DFT results

formula  space group  system  theory  remark  result  observed
indium  I4/mmm  -  PW91  -  volume 27 Å³ per atom  volume 25.49 Å³/atom (diffraction)
ordered MoSe₁.₅Te₀.₅  P3m1  -  optB88-vdW  -  volume 23 Å³ per atom  -
Li₆MgCl₈ (lithium magnesium chloride)  Fm-3m  -  DFT (PBE)  doubtful: it includes the strain energy of another functional's geometry  formation energy -1.8 eV per atom  -
ordered Zr₀.₅Ti₀.₅Si₂  Amm2  -  DFT (PBE)  -  density of states within about 0.2 eV of the Fermi level 0.237 states/eV per atom  -
PbSrZr₂O₆ (lead strontium zirconium oxide)  Cmmm  -  DFT (PBEsol)  -  volume 14 Å³ per atom  -
ordered Sn₀.₇₅Ge₀.₂₅O  C2/m  -  rev-vdW-DF2  -  formation energy -1.3 eV per atom  -
ZrSi₂O₆  C222  -  hybrid DFT (HSE06)  -  calculated band gap 6.7 eV  -
Au-Ag-Sn-Bi compound Au₇Ag₃Sn₂Bi₃  P3m1  at 1.5 GPa  DFT (PBE)  -  lattice constant a 4.617 Å; lattice constant c 18.96 Å; density 12.18 g/cm³; mean distance to the nearest neighbour 2.852 Å; shortest distance from Sn to its first shell of neighbours 2.823 Å; longest distance from Sn to its first shell of neighbours 3.304 Å  -
Ta₂W₃N₅ (tantalum tungsten nitride)  Cm  -1.5% biaxial strain in the (010) plane  revTPSS  -  density of states within about 0.2 eV of the Fermi level 0.423 states/eV per atom  -
ordered SbOCl₀.₅Br₀.₅  -  2D form  HSE06@PBE  -  electron affinity 4.5 eV  -
ZrW₂TaSi₈ (zirconium tungsten tantalum silicide)  C222  -  DFT (r2SCAN)  -  formation energy -0.3 eV per atom  -
PbSiCSn  Pmm2  on the lattice of GeSiCSn  DFT (PBEsol)  -  mean distance to the nearest neighbour 2.092 Å; mean distance from the Pb site to its 4 nearest neighbours 2.652 Å  -
ordered ZnZr₀.₅Ti₀.₅O₃  R-3  R-3 order with 0% unlike pairs  DFT (PBE)  -  density 5.352 g/cm³; mean distance to the nearest neighbour 1.982 Å; lattice constant a 5.275 Å; lattice constant c 28.27 Å  -
Pb₃HfZr₂O₉ (lead hafnium zirconium oxide)  Cmmm  -  MACE-MPA-0 (machine-learned potential)  -  volume 15 Å³ per atom  -
Mn3Se2  P4mm  -  DFT (r2SCAN)  doubtful  volume 21 Å³ per atom  -
molybdenum monocarbide  P6₃/mmc  -  AM05  -  density of states within about 0.4 eV of the Fermi level 0.370 states/eV per atom  -
palladium  Fm-3m  -  revTPSS  -  volume 15 Å³ per atom  volume 14.75 Å³/atom (diffraction)
W2MnAlO8  Pc  -  PBE+U  -  net magnetic moment 0.0 μB per atom  -
HfSeTe  -  2D form  MS2  doubtful  ionization potential 5.4 eV  -
Pd5SiSn  R3m  at 12 GPa  DFT (PBE)  -  calculated band gap 0.0 eV  -
V-Rh-Cd compound VRhCd₂  Fm-3m  -  DFT (PBEsol)  doubtful  calculated band gap 0.0 eV  -
RbAuSe (rubidium gold selenide)  Cmcm  +1.5% biaxial strain in the (001) plane  GW (G₀W₀@PBE)  -  calculated smallest direct gap 3.151 eV  -
ordered Cd₀.₅Zn₃.₅NiO₅  P3m1  -  PBE+U  -  largest spin moment on one atom 1.720 μB  -
MoWO6  P4/mmm  +1.5% biaxial strain in the (001) plane  PET-OMat-S (machine-learned potential)  without LO-TO splitting  highest zone-center phonon frequency 841 cm⁻¹  -